First-principles data

PET-OMAD-S (machine-learned potential) run on orthorhombic Ag3Sn finished: V/N = 18.1 A^3/atom [observed: volume = 18.49 Å³/atom (diffraction)]
r²SCAN+rVV10 run on Sr2N2Cl (space group C2/c), -3% biaxial strain in the (001) plane finished: V/N = 18.7 A^3/atom
PBEsol run on TaTiSi (space group I4/mmm) finished: lowest q = 0 optical phonon frequency ν_opt (minus sign if imaginary) = 101.5 cm-1, basal-plane resistivity due to electron-phonon scattering at 300 K = 16.92 μΩ·cm, ρ_ph(300 K) along c = 34.66 μΩ·cm, electron-phonon coupling constant λ = 0.321, average distance an electron travels between collisions at 300 K = 6.756 nm
PBEsol run on ordered Ge0.75Sn0.25 (space group P-3m1) finished: calculated band gap E_g = 0.00 eV